First-principles data

formula & symmetry & case & experimental value & method & remark & result \\
\hline
Cd4SSeTe2 & I-4 & - & - & DFT-HSE06 & - & density 5.458 g/cm³; mean distance to the nearest neighbour 2.650 Å; lattice constant a 6.289 Å; lattice constant c 12.55 Å; mean distance from Cd to its 4 nearest neighbours 2.726 Å \\
rhombohedral CoNiSi3V & R3m, rhombohedral & - & - & DFT-PBEsol & doubtful & mean electron mass 3.25 m_e \\
hexagonal Au2Ti & P6/mmm, hexagonal & - & Au2Ti (I4/mmm): volume = 16.74 Å³/atom (diffraction) & DFT-PBEsol & - & volume 16.5 Å³/atom \\
rhombohedral N2NbSc & R3m, rhombohedral & - & - & DFT-r2SCAN & doubtful: the gap is so narrow that the bands may be inverted & mean electron mass 0.70 m_e \\
tetragonal La2N4VW & P4/mmm, tetragonal & 1/1 SL & - & DFT-r2SCAN & - & density 8.424 g/cm³; mean distance to the nearest neighbour 2.151 Å; lattice constant a 5.640 Å; lattice constant c 3.523 Å; mean distance from W to its 4 nearest neighbours 2.014 Å; mean distance from V to its 4 nearest neighbours 1.975 Å \\
AgCuCdSnS4 & I-4 & - & - & MS2 & doubtful: it includes the strain energy of another functional's geometry & energy of formation -0.35 eV/atom \\
tetragonal V4W & I4/m, tetragonal & - & - & AM05 & doubtful: it includes the strain energy of another functional's geometry & energy of formation -0.03 eV/atom \\
tetragonal ordered Hf0.5Zr0.5NiAuSi2 & P-4m2, tetragonal & 2/2 SL & - & PET-OMat-S (machine-learned potential) & - & energy of formation -0.50 eV/atom \\
AuAg & R-3m & - & - & MS2 & - & volume 16.8 Å³/atom \\
tetragonal ordered LaZr0.5Ti0.5Ge & P-4m2, tetragonal & - & - & MACE-MPA-0 (machine-learned potential) & - & bulk modulus 56 GPa \\
monoclinic InKSb & C2/m, monoclinic & - & - & TPSS & - & calculated band gap 0.20 eV \\
MnFe3 & P4/mmm & - & - & DFT (LDA) & - & net moment 1.73 μB/atom \\
tetragonal Co4MnSn2Ti & P4/mmm, tetragonal & 1/1 SL & - & PET-OMat-S (machine-learned potential) & - & energy of formation -0.24 eV/atom \\
tetragonal Co4GaGe2Li & P4/mmm, tetragonal & 1/1 SL & - & optPBE-vdW & - & density of states within about 0.4 eV of the Fermi level 0.648 states/eV per atom \\
tetragonal FeNi2Pd & P4/mmm, tetragonal & - & - & DFT-PBEsol & - & net moment 1.16 μB/atom \\
tetragonal AuCdTi4 & P4/mmm, tetragonal & 1/1 SL & - & mBEEF & - & density of states within about 0.4 eV of the Fermi level 0.779 states/eV per atom \\
A15 Cr3Ge & - & - & - & DFT-HSE06 & - & energy of formation 0.69 eV/atom \\
Hf2CuPd & P4mm & 1 + 1 superlattice & - & DFT-PBEsol & - & energy of formation -0.43 eV/atom \\
tetragonal S2Sn & I-42d, tetragonal & - & - & DFT-HSE06 & - & mean electron mass 0.40 m_e \\
rhombohedral Au2NiO4Rh & R-3m, rhombohedral & 1/1 SL & - & optB88-vdW & - & calculated band gap 0.00 eV \\
tetragonal Ni2Si2Zr & I4/mmm, tetragonal & - & - & DFT-r2SCAN & - & energy of formation -0.85 eV/atom \\
Cs2KCu3AsP & R3m & - & - & SCAN & doubtful: it includes the strain energy of another functional's geometry & energy of formation -0.32 eV/atom \\
tetragonal BLiS2 & I-42d, tetragonal & - & - & DFT-r2SCAN & - & calculated band gap 2.80 eV \\
orthorhombic ordered Zr0.5Ti0.5PtSi2 & Amm2, orthorhombic & 1/1 SL & - & DFT-r2SCAN & - & energy of formation -0.78 eV/atom \\
Hf2IrPdSi2 & Pmc21 & 1 + 1 superlattice & - & HISS & - & volume 15.7 Å³/atom \\
orthorhombic ordered Mo0.5W0.5PtPd & Pmm2, orthorhombic & 2/2 SL & - & MS-B86bl & - & density of states within about 0.4 eV of the Fermi level 0.566 states/eV per atom \\
tetragonal AuCu2GaS4 & I-42m, tetragonal & - & - & DFT-PBEsol & - & volume 18.7 Å³/atom \\
orthorhombic Cl4Li2Mn & Cmmm, orthorhombic & - & - & DFT-r2SCAN & - & volume 19.8 Å³/atom \\
cubic CoNb3 & Pm-3n, cubic & - & - & WC & - & density of states within about 0.4 eV of the Fermi level 1.041 states/eV per atom \\
3R-NbS2 & - & - & NbS2 (2H, P63/mmc): band gap = 0 eV (a metal, no gap) & vdW-DF3-opt1 & - & calculated band gap 0.00 eV \\
AgAuF4 & Pmmn & 2 + 2 superlattice & AgAuF4 (I4/mcm): volume = 15.12 Å³/atom (diffraction) & rev-vdW-DF2 & - & volume 15.3 Å³/atom \\
cubic CoGaMn2 & F-43m, cubic & - & - & DFT-PBEsol & doubtful & volume 11.5 Å³/atom \\